| formula | symmetry | system | method | remark | result | observed |
|---|---|---|---|---|---|---|
| Ga3AlPAs3 | P3m1 | +1% biaxial strain in the (0001) plane | AM05 | - | elastic strain energy 2.116 meV per atom; direction-averaged in-plane stress σ_ip (positive for tension) 1.629 GPa | - |
| MoTi5 | Cmmm, No. 65 | in the V5Mo lattice | r2SCAN meta-GGA | - | theoretical E_g 0.00 eV | - |
| SiTe2 | Ibam | - | DD-r²SCANH | - | theoretical E_g 1.07 eV | - |
| MoV2W | Fm-3m, No. 225 | under 3 GPa pressure | r2SCAN meta-GGA | - | density of electronic states g(E) within roughly 0.2 eV on either side of the Fermi level 0.748 states/eV per atom; ⟨v_F⟩ 6.059 10⁵ m/s | - |
| VNO5 | P4/nmm | - | GW (G0W0 from HSE06) | - | theoretical minimum vertical band gap 3.845 eV | - |
| Ba2O6Os | P-3m1, No. 164 | - | DFT (PBEsol) | - | ΔE_f -2.03 eV/atom | - |
| Ni2PdSn | Cmcm | - | DFT (PBEsol) | - | ΔE_f -0.29 eV/atom | - |
| hexagonal InFeO3 | P63/mmc | at 3 GPa | HSE06 hybrid DFT | not the ground state | cell volume per atom 11.6 A^3/atom | InFeO3 (P63/mmc) at ambient pressure: volume 11.67 Å³/atom (296 K, diffraction) |
| CdPb3Se4 | C2/m, No. 12 | under biaxial strain of -2.25% in the (010) plane, other dimensions fixed | HSE06 hybrid DFT | - | theoretical minimum vertical band gap 1.262 eV | - |
| AlAsIn4P4 | Imm2, No. 44 | (010)-plane biaxial strain: +3% | r2SCAN meta-GGA | - | cell volume per atom 26.2 A^3/atom | - |
| CaSr5As4 | P-3m1 | - | DFT (PBEsol) | without LO-TO splitting | top zone-centre optical mode 165 cm⁻¹ | - |
| BaFeRhP2 | I-4m2 | - | HSE06 hybrid DFT | - | ΔE_f -0.76 eV/atom | - |